Within DFT-PBE, neutral H$_{i}$ in Ba$_{3}$HfO$_{9}$Sn$_{2}$ in No. 123 (pure-element reservoirs, 30-atom supercell) (remark: doubtful: it includes the strain energy of another functional's geometry) is found to have a formation energy of 1.66 eV. Within DFT-PBE, zinc-blende indium nitride is found to have a highest Γ-point phonon frequency of the simulation cell of 541.3 1/cm. Within rev-vdW-DF2, W$_{Mo}$ in 2H-molybdenum diselenide (1/8 substitution) is found to have a ΔE$_{sub}$ of 0.38 eV. Within DFT-PBEsol, neutral V$_{Ru}$ in B2 ruthenium aluminide (32-atom supercell, Ru-rich conditions) is found to have a formation energy of 1.70 eV. Within PBE+D3(BJ), a neutral Mo interstitial in MoReS2Se2 in P1 (24-atom cell) (remark: doubtful: the cells may differ in a second way, such as a distortion that only some of them made, so their differences needn't come from the stated change) is found to have a D(E) averaged from about 0.4 eV below to about 0.4 eV above E$_{F}$ of 0.445 states/eV per atom. ordered Ge$_{0.5}$Si$_{0.5}$O$_{2}$ in No. 7 was studied in HSE06@PBE, where its calculated E$_{gap}$ equals 6.13 eV. The (001) facet of lanthanum yttrium oxide in No. 12 (t$_{film}$ = 22.9 Å) was studied in DFT (LDA), where its E$_{surf}$ equals 0.93 J/m^2. Within revPBE, TaWO4 in Cmmm (remark: doubtful: the cell's symmetry or starting geometry may have kept it from a lower structure) is found to have a D(E) averaged from about 0.4 eV below to about 0.4 eV above E$_{F}$ of 0.434 states/eV per atom. ordered Zr$_{0.5}$Ti$_{0.5}$O$_{2}$ in No. 51 was studied in rigid-ion Morse (force field), where its volume per atom equals 13.0 Å³ per atom. The (11$\bar{2}$0) facet of FePdSi$_{4}$ in No. 166 (t$_{film}$ = 3.8 Å) was studied in DFT-PBEsol, where its E$_{surf}$ equals 1.56 J/m^2. Within PBE+D3(BJ), a freestanding sheet of 1T-platinum diselenide (number of layers: 3) is found to have a work function of 4.70 eV. Within MEAM (force field), the (10$\bar{1}$0) facet of iron palladium in No. 166 (t$_{film}$ = 5.5 Å) is found to have an E$_{surf}$ of 1.96 J/m^2. ordered K$_{0.5}$Na$_{0.5}$HSe in No. 6 was studied in DFT-PBE, where its volume per atom equals 24.3 Å³ per atom. The (0001) facet of hexagonal sodium bismuthide in No. 194 (t$_{film}$ = 4.8 Å) was studied in DFT-PBE, where its EA equals 2.56 eV. The (010) facet of cadmium antimonide in No. 61 (t$_{film}$ = 12.4 Å) was studied in vdW-DF-cx, where its EA equals 4.06 eV. Within DFT (LDA), the (001) facet of monoclinic AlGaO$_{3}$ in No. 12 (t$_{film}$ = 16.5 Å) is found to have an IP of 7.11 eV. Within PBE0, neutral V$_{Si}$ (next to 4 Si) in ordered Ge$_{0.25}$Si$_{0.75}$ in No. 10 (supercell of 32 atoms) (remark: doubtful) is found to have a cell spin magnetic moment of 0.500 Bohr magnetons and a maximum local spin moment of 0.195 Bohr magnetons. Within PET-MAD-S 1.6 (machine-learned potential), ordered Hf$_{0.75}$Zr$_{0.25}$SiC$_{2}$ in No. 8 is found to have a G$_{VRH}$ of 58.84 GPa, a VRH Young's modulus of 158.7 GPa, a highest Γ-point phonon frequency of the simulation cell of 867.4 1/cm, an energy relative to the composition-weighted average of HfSiC$_{2}$ and ZrSiC$_{2}$ in their Cm forms of -4.079 meV/atom, a Poisson's ratio (Voigt–Reuss–Hill average) of 0.349 and a polycrystalline longitudinal elastic wave velocity v$_{l}$ of 6.091 km s⁻¹. A freestanding sheet of Bi$_{3}$SbSe$_{4}$Te$_{2}$ was studied in DFT-PBE, where its avg. NN distance r$_{NN}$ equals 2.911 Å, its thickness between the outermost atoms equals 7.293 Å, its unit cell dimension a equals 4.237 Å, its cell length b equals 7.343 Å, its mean Bi–neighbor distance (6 nearest neighbors) equals 3.074 Å and its mean Sb–neighbor distance (6 nearest neighbors) equals 3.013 Å. The (010) facet of Mo$_{2}$TaW in No. 35 (t$_{film}$ = 6.8 Å) was studied in DFT-r2SCAN, where its D(E) averaged from about 0.2 eV below to about 0.2 eV above E$_{F}$ equals 0.886 states/eV per atom. Within DFT (LDA), the (111) facet of fcc ruthenium (t$_{film}$ = 13.0 Å) is found to have a D(E) averaged from about 0.2 eV below to about 0.2 eV above E$_{F}$ of 1.215 states/eV per atom. Within DFT-PBE, MgO$_{3}$Zn$_{2}$ in No. 146 is found to have a volume per atom of 12.3 Å³ per atom. Within SevenNet-0 (machine-learned potential), a neutral As vacancy in SrMn2As2 in P-3m1 (under -1.6% of biaxial strain in the (0001) plane (on the ordered crystal's own axes), 30-atom cell, from the pure elements) is found to have a formation energy of 3.09 eV. Within MACE-MPA-0+D3(BJ) (machine-learned potential), a sheet of Ga3Te2Se in Cm (1 layer) is found to have a ΔE$_{f}$ of -0.31 eV atom⁻¹. Within DFT-r2SCAN, Ag substituting for Cd in CdZnS2 in P-4m2 (1 in 8) is found to have a ΔE$_{sub}$ of 2.16 eV. Within DFT (LDA), a freestanding sheet of CTe$_{2}$Ti$_{2}$ in No. 139 (1 monolayer) is found to have a work function of 4.76 eV. A freestanding sheet of 3R-molybdenum disulphide in No. 160 (number of layers: 3) was studied in MACE-MPA-0+D3(BJ) (machine-learned potential), where its cleavage energy equals 0.63 J/m^2. Within DFT-r2SCAN, the (110) surface of zinc-blende GaP in F-43m (15.4 Å film) is found to have an EA of 4.21 eV. Measurements on it find an electron affinity of 3.74 eV ((110) face, photoemission ionisation energy less the band gap). CoNiAl2 in P21 was studied in DFT-r2SCAN (remark: doubtful: it includes the strain energy of another functional's geometry), where its ΔE$_{f}$ equals -0.49 eV atom⁻¹. indium triphosphide in No. 166 was studied in PBE+D3(BJ), where its D(E) averaged from about 0.4 eV below to about 0.4 eV above E$_{F}$ equals 0.137 states/eV per atom. Within PW91, a neutral Cu interstitial in Ga5AlN6 in P3m1 (48-atom cell, from the pure elements) (remark: doubtful: it includes the strain energy of another functional's geometry) is found to have a formation energy of 6.47 eV. Within DFT-PBE, the (10-11) surface of PtTe in R-3m (10.1 Å film) is found to have a D(E) averaged from about 0.2 eV below to about 0.2 eV above E$_{F}$ of 0.576 states/eV per atom.